DFT results

trigonal Al$_{3}$BN$_{3}$Sb (P3m1, #156) by MACE-MPA-0 (machine-learned potential) => lowest optical-branch frequency at the BZ center (negative for an imaginary mode) 52.51 cm⁻¹
monoclinic N$_{3}$SO$_{2}$F (fluorosulfonyl azide) (Cc, #9) by PET-OMAD-S+D3(BJ) (machine-learned potential) => lowest optical-branch frequency at the BZ center (negative for an imaginary mode) 27.27 cm⁻¹
Cu3AuN (Pm-3m, No. 221) by optB88-vdW => lowest optical-branch frequency at the BZ center (negative for an imaginary mode) 108.5 cm⁻¹
tetragonal Mg$_{4}$Cu$_{3}$Ga (P4/mmm, #123) by DFT-HSE06 => lowest optical-branch frequency at the BZ center (negative for an imaginary mode) 72.70 cm⁻¹
n = 2 Ruddlesden–Popper Sr$_{3}$Ti$_{2}$O$_{7}$, +1.6% biaxial strain in the (001) plane, other dimensions held by r²SCAN+D3(BJ)-ATM => lowest optical-branch frequency at the BZ center (negative for an imaginary mode) -88.68 cm⁻¹, one-third of the trace of the high-frequency dielectric tensor 4.894, mean long-wavelength refractive index 2.212, linear birefringence (e-ray index minus o-ray index) -0.037; vs observed: unstrained Sr3Ti2O7 (I4/mmm): electronic permittivity = 4.7 (powder, infrared reflectivity fit)
tetragonal PdNi$_{4}$Zn$_{5}$ (P4/mmm, #123) by MACE-MPA-0 (machine-learned potential) (remark: doubtful: it relaxed to a cell whose proportions differ from the given one's by over 8%) => lowest optical-branch frequency at the BZ center (negative for an imaginary mode) 69.74 cm⁻¹
NiSi (Immm) by HISS (remark: doubtful: it relaxed to a cell whose proportions differ from the given one's by over 8%) => lowest optical-branch frequency at the BZ center (negative for an imaginary mode) 65.57 cm⁻¹
In3Al4P7 (R3m), on the lattice of In3Al4As7 by DFT-HSE06 => lowest optical-branch frequency at the BZ center (negative for an imaginary mode) 40.61 cm⁻¹
trigonal BaPbBO$_{3}$Br (P3, #143), +1.2% biaxial strain in the (0001) plane by DFT-r2SCAN => lowest optical-branch frequency at the BZ center (negative for an imaginary mode) 55.45 cm⁻¹, one-third of the trace of the high-frequency dielectric tensor 3.128, mean long-wavelength refractive index 1.768, linear birefringence (e-ray index minus o-ray index) -0.035
rhombohedral Ta$_{2}$ZnC (R3m, #160) by DFT-r2SCAN => lowest optical-branch frequency at the BZ center (negative for an imaginary mode) 108.2 cm⁻¹
orthorhombic TaVPt$_{6}$ (Cmmm, #65), +1.6% biaxial strain in the (001) plane by DFT-r2SCAN => lowest optical-branch frequency at the BZ center (negative for an imaginary mode) 50.92 cm⁻¹
rhombohedral Pt$_{3}$B$_{2}$ (R$\bar{3}$c, #167) by DFT-PBEsol => lowest optical-branch frequency at the BZ center (negative for an imaginary mode) 84.41 cm⁻¹, phonon-limited in-plane resistivity ρ$_{ab}$ at 300 K 11.56 μΩ-cm, phonon-limited resistivity along the c axis at 300 K 7.568 μΩ-cm, electron-phonon coupling strength λ 0.233, mean free path of electrons at 300 K 19.42 nm
tetragonal K$_{2}$TeCl$_{4}$ (I4/mmm, #139) by DFT-PBEsol => lowest optical-branch frequency at the BZ center (negative for an imaginary mode) 48.22 cm⁻¹, one-third of the trace of the high-frequency dielectric tensor 3.174, mean long-wavelength refractive index 1.782, linear birefringence (e-ray index minus o-ray index) -0.292
tetragonal LuTeCl (P4/nmm, #129), on the lattice of CeTeCl by DFT-r2SCAN => lowest optical-branch frequency at the BZ center (negative for an imaginary mode) 17.68 cm⁻¹
orthorhombic KSe (dipotassium diselenide) (Cmce, #64) by DFT-PBEsol => lowest optical-branch frequency at the BZ center (negative for an imaginary mode) 44.53 cm⁻¹, one-third of the trace of the high-frequency dielectric tensor 3.907, mean long-wavelength refractive index 1.977
D03 Fe$_{3}$Ge, +2% biaxial strain in the (110) plane by DFT-r2SCAN => lowest optical-branch frequency at the BZ center (negative for an imaginary mode) 169.6 cm⁻¹
tetragonal SnMgSSe (P$\bar{4}$m2, #115) by DFT-PBEsol => lowest optical-branch frequency at the BZ center (negative for an imaginary mode) -69.76 cm⁻¹
orthorhombic Ag$_{3}$Y$_{6}$Al$_{2}$In (Immm, #71) by DFT-PBEsol => lowest optical-branch frequency at the BZ center (negative for an imaginary mode) 23.24 cm⁻¹
monoclinic Zr$_{3}$Au$_{6}$Fe$_{2}$Co (C2/m, #12), on the lattice of Zr3Ir6Fe2Co by DFT-PBEsol => lowest optical-branch frequency at the BZ center (negative for an imaginary mode) 61.10 cm⁻¹
CsInSe2 (I-4m2), on the lattice of CsInTe2 by DFT-PBEsol => lowest optical-branch frequency at the BZ center (negative for an imaginary mode) 25.44 cm⁻¹
cubic Zn$_{2}$Si (Fm$\bar{3}$m, #225), -1% biaxial strain in the (001) plane by DFT-HSE06 => lowest optical-branch frequency at the BZ center (negative for an imaginary mode) 135.3 cm⁻¹
hexagonal SrPd$_{2}$In (P6$_{3}$/mmc, #194), +0.5% uniaxial strain along [11-20] by DFT-HSE06 => lowest optical-branch frequency at the BZ center (negative for an imaginary mode) 35.51 cm⁻¹
kotulskite (PdTe) (P63/mmc) by HISS => lowest optical-branch frequency at the BZ center (negative for an imaginary mode) 77.12 cm⁻¹
orthorhombic MgCd$_{3}$Te$_{4}$ (Amm2, #38) by DFT-PBEsol => lowest optical-branch frequency at the BZ center (negative for an imaginary mode) 27.51 cm⁻¹
tetragonal InGaB$_{2}$N$_{4}$ (I$\bar{4}$2m, #121), at 3 GPa by DFT-r2SCAN => lowest optical-branch frequency at the BZ center (negative for an imaginary mode) 212.2 cm⁻¹, lattice thermal conductivity at 300 K, averaged over x, y and z 33.43 W/(m·K), κ$_{L}$ perpendicular to c at 300 K 33.11 W/(m·K), lattice thermal conductivity in the c direction at 300 K 34.08 W/(m·K), isotopically pure lattice thermal conductivity κ$_{pure}$ at 300 K, averaged over x, y and z 33.95 W/(m·K)
hexagonal Zr$_{3}$RhPd$_{2}$Al$_{3}$ (P$\bar{6}$2m, #189) by SevenNet-0 (machine-learned potential) (remark: doubtful: it relaxed to a cell whose proportions differ from the given one's by over 8%) => lowest optical-branch frequency at the BZ center (negative for an imaginary mode) 77.79 cm⁻¹
monoclinic Cu$_{2}$CdSnSe$_{3}$Te (Cm, #8), -1% biaxial strain in the (010) plane by PET-OMAD-S+D3(BJ) (machine-learned potential) => lowest optical-branch frequency at the BZ center (negative for an imaginary mode) 36.67 cm⁻¹
Pt2CuB (P-3m1, No. 164) by DFT-HSE06 => lowest optical-branch frequency at the BZ center (negative for an imaginary mode) 118.8 cm⁻¹
tetragonal AgGa$_{2}$PTe$_{2}$ (I$\bar{4}$m2, #119) by DFT (LDA) => lowest optical-branch frequency at the BZ center (negative for an imaginary mode) 28.19 cm⁻¹
rutile TaO2 (P42/mnm) by vdW-DF-cx => lowest optical-branch frequency at the BZ center (negative for an imaginary mode) 87.76 cm⁻¹
ZnGeN2 (P63/mmc) by PET-OMat-S (machine-learned potential) => lowest optical-branch frequency at the BZ center (negative for an imaginary mode) -113.7 cm⁻¹
tetragonal AgH$_{4}$MoNSe$_{4}$ (I$\bar{4}$, #82), on the lattice of AgH4MoNS4 by PET-OMAD-S+D3(BJ) (machine-learned potential) => lowest optical-branch frequency at the BZ center (negative for an imaginary mode) -187.0 cm⁻¹